DFT results

At the HSE06 hybrid DFT level, Ba₃Ga₃Ge₂TaO₁₄ (P321, #150) shows a volume per atom of 14.7 Å³/atom.
At the r²SCAN+rVV10 level, full-Heusler Ru₂TiGe (remark: without spin-orbit coupling) shows a theoretical bandgap of 0.06 eV.
According to HSE06 hybrid DFT, CdZn₃Ni₃₆O₄₀ (P1̄, #2) has a volume per atom of 9.2 Å³/atom.
According to derived from HSE06, and from the study of doping limits (r²SCAN+rVV10, against HSE06's band edges), wurtzite-derived MgGeN₂ has a separation of the n-type and p-type Fermi-level pinning energies of 2.39 eV.
According to r2SCAN meta-GGA, La5Os2O12 (C2/m) has a volume per atom of 15.2 Å³/atom.
At the r²SCAN+rVV10, for its lowest face level, Mg₆Cd₂O (Fm3̄m, #225) shows a specific surface energy of 0.80 J m⁻² and a work function Φ of 4.02 eV.
In the lab, HgCdO2 (C2/m) shows a volume of 15.04 Å³/atom (diffraction). According to r2SCAN meta-GGA, HgCdO₂ (I4̄2d, #122) has a volume per atom of 17.0 Å³/atom.
According to r²SCAN+rVV10, Al₄SnO₇ (C2/c, #15) has a shear modulus G of 33 GPa and an elastic modulus (E) of 90 GPa.